* PdTe2 (P-3m1), +1.2% biaxial strain in the (0001) plane: DFT-PBEsol V/N 24 Å³ per atom [measured: unstrained PdTe2 (P-3m1): volume 23.90 Å³/atom (113 K, diffraction)]
* zinc-blende ZnS (F-43m): PET-MAD-S 1.6 (machine-learned potential) V/N 20 Å³ per atom [measured: volume 19.09 Å³/atom (diffraction)]
* ordered Hg0.5Zn0.5 (R-3m): DFT (LDA) (remark: doubtful: it relaxed to a cell whose proportions differ from the given one's by over 8%) V/N 18 Å³ per atom
* NbC (niobium carbide) (F-43m), +0.75% uniaxial strain along [111]: DFT (r2SCAN) V/N 14 Å³ per atom [measured: unstrained NbC (Fm-3m): volume 11.16 Å³/atom (diffraction)]
* B7N4P3 (R3m), +1.5% biaxial strain in the (0001) plane: PET-MAD-S 1.6 (machine-learned potential) V/N 9 Å³ per atom
* tantalum hafnium selenide TaHfSe4 (P-6m2): rev-vdW-DF2 V/N 23 Å³ per atom
* TiTaCo3Al3 (Pmm2), at 6 GPa: DFT (r2SCAN) V/N 13 Å³ per atom
* hexagonal close-packed copper, at 9 GPa: DFT-PBEsol V/N 11 Å³ per atom [measured: Cu (Fm-3m) at ambient pressure: volume 11.81 Å³/atom (diffraction)]